Computed values

orthorhombic Nb2Se5 (Fdd2) by DFT (r2SCAN) (remark: doubtful: this method may have relaxed the cell to another structure than the given one; without LO-TO splitting) -> top zone-centre optical mode 371 cm^-1
orthorhombic BaCaSnO4 (Cmcm), using the BaSrSnO4 cell parameters by SevenNet-0 (machine-learned potential) (remark: without LO-TO splitting) -> top zone-centre optical mode 700 cm^-1
B20 PtAl, under biaxial strain of +1.6% in the (111) plane by optPBE-vdW (remark: without LO-TO splitting) -> top zone-centre optical mode 313 cm^-1
tetragonal AuIn3As2Te2 (P-4m2), [110]–[001] shear strain: +2.25% by PET-OMat-S (machine-learned potential) (remark: without LO-TO splitting) -> top zone-centre optical mode 197 cm^-1
hexagonal RhSn (P6_3/mmc) by DFT-PBEsol (remark: without LO-TO splitting) -> top zone-centre optical mode 209 cm^-1
w-BN, [11-20]–[1-100] shear strain: +2.25% by PET-OMat-S (machine-learned potential) (remark: without LO-TO splitting) -> top zone-centre optical mode 1114 cm^-1; vs expt.: unstrained BN (hexagonal, P63/mmc): highest zone-centre phonon 1370 cm⁻¹ (Lorentz oscillator parameters from literature infrared data)
tetragonal ZrTiPd (P4/nmm) by MACE-MPA-0 (machine-learned potential) (remark: without LO-TO splitting) -> top zone-centre optical mode 272 cm^-1
rhombohedral Sn4GeSeTe4 (R3m) by SevenNet-0 (machine-learned potential) (remark: without LO-TO splitting) -> top zone-centre optical mode 156 cm^-1